Simulation summary

Q: What does r2SCAN+rVV10 give for ThOsO4F4 (space group F-43m)?
A: The average volume per atom is 29 Å3/atom.

Task: estimate the r²SCAN result for RhBiTe (space group Pmn21).
Answer: average volume per atom 25 Å3/atom

Task: estimate the r²SCAN result for SrNbMo2Te3 (space group Pm).
Answer: average volume per atom 26 Å3/atom

Task: estimate the r2SCAN+rVV10 result for Au3NaS2 (space group Ibam).
Answer: average volume per atom 22 Å3/atom

Q: What does PBE give for Zn2Li15Si3 (space group R-3m)?
A: The average volume per atom is 15 Å3/atom.

Q: What does r²SCAN give for CoTaHf (space group F-43m)?
A: The average volume per atom is 18 Å3/atom.

Q: What does PBE give for MgSm2Si2 (space group P4/mbm)?
A: The average volume per atom is 23 Å3/atom.

Task: estimate the r2SCAN+rVV10 result for monoclinic NbTe2.
Answer: average volume per atom 27 Å3/atom
Measurements on NbTe2 (C2/m) find a volume of 26.20 Å³/atom (diffraction).

Task: estimate the r²SCAN result for AlNiCoCe (space group P63mc).
Answer: average volume per atom 17 Å3/atom

Q: What does PBE give for TaHf3LaO10 (space group Cm)?
A: The average volume per atom is 15 Å3/atom.

Q: What does r2SCAN+rVV10 give for KInAl2Se4 (space group I422)?
A: The average volume per atom is 25 Å3/atom.

Task: estimate the r2SCAN+U result for CoZnO2 (space group Pmc21).
Answer: average volume per atom 12 Å3/atom

Task: estimate the r²SCAN result for CdNa2Cl4 (space group Imma).
Answer: average volume per atom 26 Å3/atom

Q: What does r2SCAN+rVV10 give for FeO(OH)·2H2O (space group P21)?
A: The average volume per atom is 8 Å3/atom.

Q: What does PBE give for ordered Cs0.5Rb0.5I (space group R-3m)?
A: The average volume per atom is 56 Å3/atom.

Q: What does r²SCAN give for CaCO6S (space group C2)?
A: The average volume per atom is 15 Å3/atom.